Crystal	Symmetry	Case	Functional	Remark	Result	experiment
Nb5Fe	P4/mmm	+1.6% biaxial strain in the (001) plane	PBEsol	-	theoretical E_gap 0.00 eV	-
NbPd2	No. 71	at 6 GPa	PET-OMat-S (machine-learned potential)	without LO-TO splitting	highest-frequency Γ mode without LO–TO splitting 199 cm⁻¹	-
La4SnP	P4/mmm	-	PBEsol	-	volume per atom 31.5 Å3/atom	-
ordered Ga0.2Al0.8N	No. 82	-	TPSSh	-	theoretical E_gap 4.14 eV	-
Ca2LiO2Br	No. 166	-	r2SCAN+D4	-	minimum optical phonon frequency ω_min at the Γ point (imaginary modes negative) 72.97 cm⁻¹; direction-averaged optical dielectric constant 3.157; polarization-averaged long-wavelength refractive index 1.777; linear birefringence (e-ray index minus o-ray index) -0.100	-
Y2O	No. 186	-	r2SCAN+rVV10	-	ΔH_f -2.02 eV atom⁻¹	-
lithium iodide	No. 164	uniaxial strain ε = +1% along [1-100]	r2SCAN+D3(BJ)	without LO-TO splitting	highest-frequency Γ mode without LO–TO splitting 295 cm⁻¹	LiI (Fm-3m): highest zone-centre phonon 144 cm⁻¹ (film, far-infrared transmission)
ordered InP0.75Sb0.25	No. 121	-	PET-OMat-S (machine-learned potential)	-	volume per atom 28.7 Å3/atom	-
CuAg4Sn	C2/m	-	r2SCAN+rVV10	-	DOS within ~0.2 eV of E_F 0.256 states/eV per atom	-
Au5Cu	No. 123	-	r2SCAN	-	minimum optical phonon frequency ω_min at the Γ point (imaginary modes negative) 34.21 cm⁻¹	-
FeBe3	No. 123	uniaxial strain ε = -0.8% along [110]	r2SCAN-L	not the ground state; doubtful: it relaxed to a cell whose proportions differ from the given one's by over 8%	net magnetization 0.00 μB/atom	-
Zr2ZnN	Cmcm	-	rev-vdW-DF2	doubtful: it includes the strain energy of another functional's geometry	ΔH_f -1.19 eV atom⁻¹	-
LaZn2Al2	No. 123	lattice fixed to that of SrZn2Al2	r2SCAN	-	minimum optical phonon frequency ω_min at the Γ point (imaginary modes negative) 116.8 cm⁻¹; phonon contribution to the basal-plane electrical resistivity at 300 K 15.36 μΩ cm; phonon contribution to the c-axis resistivity at 300 K 20.64 μΩ cm; λ_e-ph 0.272; electronic mean free path at T = 300 K 13.65 nm	-
ordered Sc3ZnAl0.5In1.5	No. 107	-	r2SCAN	-	DOS within ~0.4 eV of E_F 0.592 states/eV per atom; highest Gamma-point phonon wavenumber of the calculated cell 282.5 cm⁻¹; energy relative to the composition-weighted average of Sc3ZnAl2 and Sc3ZnIn2 in their P4/mmm forms 7.512 meV per atom	-
Y2Si2Se7	C2/m	-	PBEsol	-	m_e* 0.29 m0	-
Pb3GeSe8	No. 10	-	MS0	doubtful: it includes the strain energy of another functional's geometry	ΔH_f -0.02 eV atom⁻¹	-